We ran GGA-PBEsol on TiP-type ZrAs [#194] (initial symmetry P63/mmc) and found that its volume is 19.8 Å³ per atom. Experiment gives it a volume of 20.16 Å³/atom (diffraction).